tetragonal Ag2IInS2 (space group I-4m2) by r2SCAN+rVV10 -> E_form -0.4 eV atom⁻¹
triclinic F6I3Ta (space group P1) by r2SCAN+D4 -> density 4.50 g/cc
Sr3CaPt (space group Pm-3m) by r²SCAN -> mean interband contribution to Im ε between 800 and 2500 nm 28.7, mean absorption cross section per unit volume of a small sphere in water at wavelengths from 700 to 1350 nm 6.3 μm² per μm³, mean absorption cross section per unit volume of a small sphere in water at wavelengths from 400 to 700 nm 51.8 μm² per μm³
rhombohedral CaCo2Lu2 (space group R-3m) by r²SCAN -> magnetic moment 0.0 μB per atom
rhombohedral H3IS (space group R3m) by DD-r2SCANH with spin-orbit coupling -> DD-r2SCANH minimum direct gap minus fundamental gap 0.15 eV
orthorhombic strontium orthostannate (space group Cmce) by HSE06 -> calculated minimum direct band gap 4.73 eV [experiment: optical gap 4.6 eV (roughly, at an unstated temperature, by optical absorption)]
monoclinic niobium oxydichloride (space group C2) by r2SCAN+rVV10 with independent particles and HSE06's gap, at long wavelengths -> zero-frequency birefringence at the independent-particle level 0.483, static refractive index in the independent-particle approximation 2.27
tetragonal AgCl5PdRb2 (space group I4mm) by HSE06 -> calculated energy gap 1.5 eV